Calculated properties

compound & space group & system & method & remark & result & experiment \\
\hline
scandium ruthenium nitride (ScRuN) & Ibam, no. 72 & - & r2SCAN meta-GGA & - & mass density 7.28 g/cc; formation energy with respect to competing phases 90 meV atom⁻¹; cohesive energy per atom 6.40 eV per atom; density of states at the Fermi energy 0.29 per eV per atom & - \\
NaTaN2 & R-3m & - & r2SCAN meta-GGA & - & E_f -1.12 eV per atom & - \\
Sc2WCoOs4B2 & P4/mbm & - & r2SCAN meta-GGA & - & atomic volume 13.2 Å³ per atom & - \\
gold tantalum selenide (AuTaSe) & P2₁/m, no. 11 & without spin polarization & r2SCAN+rVV10 & - & atomic volume 19.8 Å³ per atom & - \\
ScPtGe₂As₅ & P1̄, no. 2 & - & r2SCAN+rVV10 & - & mass density 6.51 g/cc; formation energy with respect to competing phases 76 meV atom⁻¹; cohesive energy per atom 4.26 eV per atom; density of states at the Fermi energy 0.05 per eV per atom & - \\
Be₅C₂H₂ & P6₃mc, no. 186 & - & r2SCAN meta-GGA & - & atomic volume 7.7 Å³ per atom & - \\
cobalt rhodium silicide (Co₂RhSi) & P2₁/m, no. 11 & - & r2SCAN meta-GGA & - & E_f -0.40 eV per atom & - \\
Na₄AlNH₄ & P3m1, no. 156 & - & r2SCAN+rVV10 & - & atomic volume 12.1 Å³ per atom & - \\
Cu2Mg2ZnO5 & C2/m & - & r2SCAN meta-GGA & - & B0 157 GPa & - \\
NaAl(CO₃)(OH)₂ & Imma, no. 74 & - & r2SCAN meta-GGA & - & mass density 2.45 g/cc; formation energy with respect to competing phases -11 meV atom⁻¹; cohesive energy per atom 5.09 eV per atom & density = 2.44 g/cm³ (dawsonite, specific gravity) \\
Bi₂PoTe₂ & R3̄m, no. 166 & - & r2SCAN+rVV10 & - & E_f -0.24 eV per atom & - \\
intermetallic ScCoPdIn (001) & P4/nmm, no. 129 & - & r2SCAN meta-GGA & - & specific surface energy 1.56 J m-2 & - \\
SrCaVWO₆ (112) & P1̄, no. 2 & - & r2SCAN meta-GGA & - & specific surface energy 1.36 J m-2 & - \\
Cs₂TlMnBr₃Cl₃ & I4/mmm, no. 139 & - & r2SCAN+rVV10 & - & largest local moment 4.23 Bohr magnetons; magnetisation μ0M 0.00 T; energy advantage of parallel spin alignment over the best alternative arrangement -41 meV per magnetic atom & - \\
manganese rhodium copper nitride (Mn₄Rh₂Cu₂N) & I4/mmm, no. 139 & (100) slab & r2SCAN meta-GGA & - & specific surface energy 1.68 J m-2 & - \\
TaMnFe2OsGe & Cmc21 & (110) surface & r2SCAN+rVV10 & - & specific surface energy 2.55 J m-2 & - \\
manganese zirconium oxide (Mn₂Zr₅O₁₂) & P1̄, no. 2 & - & r2SCAN+U & - & mass density 5.48 g/cc; formation energy with respect to competing phases 34 meV atom⁻¹ & - \\
cobalt rhodium arsenide (CoRhAs) & Pnma, no. 62 & (101) slab & DFT (PBEsol) & - & specific surface energy 1.44 J m-2 & - \\
titanium ruthenium boride (Ti₂Ru₅B₄) & Pbam, no. 55 & without spin polarization & r2SCAN meta-GGA & - & atomic volume 11.1 Å³ per atom & - \\
BaCu2O4 & P4/mnc & no spin & r2SCAN meta-GGA & - & atomic volume 15.8 Å³ per atom & - \\
nickel aluminum chloride (NiAl₂Cl₈) & C2/c, no. 15 & - & r2SCAN+U+rVV10 & the magnetic order is undecided & net magnetic moment μ 0.00 μ_B/atom & - \\
intermetallic Y₂ScNi₂Bi₅ & P4̄m2, no. 115 & - & r2SCAN+rVV10 & - & mass density 9.34 g/cc; formation energy with respect to competing phases 34 meV atom⁻¹; cohesive energy per atom 4.18 eV per atom; density of states at the Fermi energy 0.42 per eV per atom & - \\
barium selenide (BaSe₃) & P4̄2₁m, no. 113 & - & r2SCAN meta-GGA & - & atomic volume 29.0 Å³ per atom & volume = 28.15 Å³/atom (diffraction) \\
vanadium palladium antimonide (V₃PdSb₄) & Cmcm, no. 63 & - & r2SCAN meta-GGA & - & mass density 7.43 g/cc; formation energy with respect to competing phases 22 meV atom⁻¹; cohesive energy per atom 3.83 eV per atom; density of states at the Fermi energy 0.11 per eV per atom & - \\